Formula & Symmetry & Method & Result & experiment \\
\hline
monoclinic Sb2SeS2 & P21, #4 & r2SCAN+rVV10 & density 4.55 g/cm³; cohesive energy 3.15 eV/atom & - \\
K3Bi2O2F5 & Cmc21 & r2SCAN & magnetic moment 0.00 μB per atom & - \\
cubic EuIr2B & Fd-3m, #227 & r2SCAN & volume 16.8 Å³ per atom & - \\
monoclinic HgPdS2 & P21/c, #14 & DD-r2SCANH with spin-orbit coupling & excess of the least direct gap over the band gap by DD-r2SCANH 0.36 eV & - \\
tetragonal PrOI (praseodymium oxide iodide) & P4/nmm, #129 & r2SCAN+D4 & formation energy -2.96 eV per atom & - \\
cubic RbFeBr3 & Pm-3m, #221 & HSE06 & volume 29.8 Å³ per atom & - \\
Cs2TiTe3 & Cmcm & PBE & density 3.61 g/cm³; energy above competing phases 60 meV/atom; cohesive energy 3.23 eV/atom & - \\
orthorhombic CeIrGe & Pnma, #62 & r2SCAN & volume 19.6 Å³ per atom & volume = 19.52 Å³/atom (diffraction) \\
K2MnCl4 & Cmce & r2SCAN+U+rVV10 & volume 27.4 Å³ per atom & - \\
Na2IrF6 & P-31m & r2SCAN & calculated band gap 0.59 eV & - \\
hexagonal CsScSe2 & P63/mmc, #194 & r2SCAN+rVV10 & formation energy -1.87 eV per atom & - \\
orthorhombic Na3AlP2 & Ibam, #72 & r2SCAN & volume 22.2 Å³ per atom & volume = 22.63 Å³/atom (diffraction) \\
hexagonal CaY4Si3O13 & P63, #173 & r2SCAN & magnetic moment 0.00 μB per atom & - \\
monoclinic CaNiF5 & C2/m, #12 & r2SCAN+U & largest atomic moment 0.88 μB; magnetisation 0.00 T; lead of parallel spins over the best other order -61 meV per magnetic atom & - \\
monoclinic (Cl2O)(Cl2)2·H2O & P21, #4 & r2SCAN+D4 & formation energy -0.32 eV per atom & - \\
InAlSi2O6 & P21 & r2SCAN & volume 16.0 Å³ per atom & - \\